Computed values

HSE06 predicts that Pb2CuInO3S (P4/nmm) has a theoretical density of 8.549 g cm⁻³, an avg. NN distance rNN of 2.267 angstrom, a unit-cell parameter a of 4.133 angstrom, a lattice parameter c of 15.30 angstrom and a mean distance between the Pb site and its first-shell neighbors of 2.510 angstrom.
MS-PBEl predicts that VTi3O8 (Immm, no. 71) has a net spin moment of 0.08 μ_B/atom.
WC gives In2AgAsSe2 (I-4m2, no. 119) (remark: without LO-TO splitting) a highest optical phonon frequency at Γ of 222 cm^-1.
MACE-MPA-0 (machine-learned potential) gives Re3FeCo4 (I4/mmm) an incompressibility of 266 GPa.
PET-OMat-S+D3(BJ) (machine-learned potential) predicts that C10H4Cl2N4S4 (P21/c) has a ΔEf of 0.05 eV/atom.
r²SCAN predicts that Mn2AlSi (I4/mmm) (spins alternating (001) planes) has an average DOS within approximately ±0.4 eV of the Fermi level of 0.439 states/eV per atom, a maximum spin magnetic moment on a single atom of 3.013 μ_B and an energy referenced to the solution from a ferromagnetic initial guess of -60.52 meV per Mn atom.
r2SCAN+SOC predicts that PbSi8C (R3m) (remark: doubtful) has an average DOS within approximately ±0.2 eV of the Fermi level of 0.110 states/eV per atom.
GGA-PBEsol gives Ir2USi2 (P4/nmm, no. 129) (remark: not the ground state) an average DOS within approximately ±0.2 eV of the Fermi level of 1.524 states/eV per atom, a spin polarization near the Fermi level of 70.22 % and a maximum spin magnetic moment on a single atom of 1.126 μ_B. When it is measured, the ordered moment is 0.1 μB (for U, neutron diffraction).
HSE06 predicts that NiVCl4I2 (C2/m, no. 12) has a net spin moment of 0.38 μ_B/atom.
MACE-MPA-0 (machine-learned potential) predicts that AgZrSc4 (P4/mmm, no. 123) (+0.8% biaxial strain parallel to (001)) has a mean atomic volume of 23.3 Å^3/atom.
HSE06 predicts that Pb5STe4 (Imm2) has a calculated Eg of 1.10 eV.
AM05 gives CoPtMo (P21/m, no. 11) a calculated Eg of 0.00 eV.
vdW-DF3-opt1 gives In3Au4Y2 (P-3m1, no. 164) an average DOS within approximately ±0.2 eV of the Fermi level of 0.374 states/eV per atom.
HSE06 gives NiAs-type NbS an average DOS within approximately ±0.2 eV of the Fermi level of 0.518 states/eV per atom and an avg. Fermi velocity vF of 7.189 10⁵ m/s.
HSE06+D3(BJ) gives InGaS2Se (Cmc21) a lowest photon energy hν with α ≥ 10 μm⁻¹ of 3.418 eV, an optical reflectivity at a wavelength of 589 nm of 21.36 %, a real part of the complex refractive index at 589 nm of 2.719, a k (589 nm) of 0.000, a real part of the complex refractive index at 193 nm of 2.805 and a k (193 nm) of 1.735.
PET-MAD-S 1.6 (machine-learned potential) gives ZnPbSeTe (P2/m, no. 10) a mean atomic volume of 26.4 Å^3/atom.